DFT results

- monoclinic carbon dioxide (space group C2, no. 5), -1.5% biaxial strain in the (001) plane: DFT (PBEsol) (remark: doubtful) hole effective mass (harmonic mean over directions) 3.323 m_e
- tetragonal CsLiPb₂Br₆ (space group P4/mmm, no. 123): DFT (PBEsol) hole effective mass (harmonic mean over directions) 0.152 m_e
- monoclinic GeSi₂N₄ (space group P2₁/m, no. 11): DFT (PBE) hole effective mass (harmonic mean over directions) 1.157 m_e
- ZnSnO3 (space group R32), on the lattice of CdSnO3: PBE+D3 hole effective mass (harmonic mean over directions) 2.435 m_e
- monoclinic Hf₂ZrTiO₈ (space group Cm, no. 8): DFT (PBE) hole effective mass (harmonic mean over directions) 2.970 m_e
- orthorhombic BaMg₂S₃ (space group Cmcm, no. 63): DFT (PBEsol) (remark: doubtful) hole effective mass (harmonic mean over directions) 1.642 m_e
- orthorhombic GaAlSb₂ (space group Ima2, no. 46): DFT (PBEsol) hole effective mass (harmonic mean over directions) 0.079 m_e, total energy with respect to the P-4m2-ordered phase -0.404 meV/atom
- monoclinic OsSbSe (space group P2₁/c, no. 14), +2.4% biaxial strain in the (001) plane, other dimensions held: PW91 (remark: doubtful) hole effective mass (harmonic mean over directions) 1.150 m_e
- CrBr3 (space group R-3), -1.5% biaxial strain in the (0001) plane: vdW-DF-C09 hole effective mass (harmonic mean over directions) 2.722 m_e, largest atomic spin magnetic moment 3.051 μ_B [experiment: unstrained CrBr3 (rhombohedral layered, R-3): ordered moment 2.74 μB (for Cr, 6 K, neutron powder diffraction)]
- anatase-type tin dioxide (space group I4₁/amd, no. 141), +2.4% biaxial strain in the (001) plane: PBE+D3 hole effective mass (harmonic mean over directions) 2.635 m_e
- MgCd3S2Se2 (space group Cm), -2% biaxial strain in the (001) plane: DFT (PBEsol) hole effective mass (harmonic mean over directions) 0.268 m_e, strain energy Es 4.263 meV/atom, half-trace of the in-plane stress tensor (compression negative) -1.231 GPa
- monoclinic ScB₇N₈ (space group Cm, no. 8): PBE+D3(BJ) (remark: doubtful) hole effective mass (harmonic mean over directions) 1.507 m_e
- monoclinic hafnium titanate (space group P2₁/m, no. 11), at 6 GPa: GLLB-SC hole effective mass (harmonic mean over directions) 1.455 m_e
- LuSc3O6 (space group R3): revPBE (remark: doubtful) hole effective mass (harmonic mean over directions) 2.232 m_e
- orthorhombic Sn₂ZrGeO₈ (space group Pmm2, no. 25): AM05 hole effective mass (harmonic mean over directions) 1.695 m_e
- BaTiO2S (space group Pm), -2.4% uniaxial strain along [010]: DFT-LDA hole effective mass (harmonic mean over directions) 0.527 m_e, strain energy Es 2.511 meV/atom, uniaxial stress (+ tensile, − compressive) -1.834 GPa
- matlockite-type SrFCl: DFT (PBE) (remark: doubtful) hole effective mass (harmonic mean over directions) 1.665 m_e
- monoclinic Cd₃ZnSe₂Te₂ (space group Cm, no. 8): DFT-LDA hole effective mass (harmonic mean over directions) 0.116 m_e
- tetragonal titanium orthosilicate (space group P-42₁m, no. 113): DFT (PBE) hole effective mass (harmonic mean over directions) 1.933 m_e
- GaAl2BN4 (space group Pm): DFT (PBEsol) hole effective mass (harmonic mean over directions) 0.684 m_e
- tetragonal Pb₂TiSnO₆ (space group I4mm, no. 107), +1.6% biaxial strain in the (001) plane, other dimensions held: DFT-LDA (remark: doubtful) hole effective mass (harmonic mean over directions) 1.596 m_e
- monoclinic Si₃GeO₈ (space group C2, no. 5): DFT-LDA hole effective mass (harmonic mean over directions) 2.319 m_e
- rhombohedral Cd₂Zn₃S₅ (space group R3m, no. 160): DFT (PBEsol) hole effective mass (harmonic mean over directions) 0.408 m_e
- orthorhombic HfZr₃O₈ (space group Amm2, no. 38), -3% biaxial strain in the (001) plane: DFT (PBEsol) (remark: doubtful) hole effective mass (harmonic mean over directions) 1.171 m_e